Measurements on MgO (Fm-3m) find a volume of 9.34 Å³/atom (diffraction). At the HSE06 level, magnesia (R3m) shows a volume of 11.8 Å3/atom.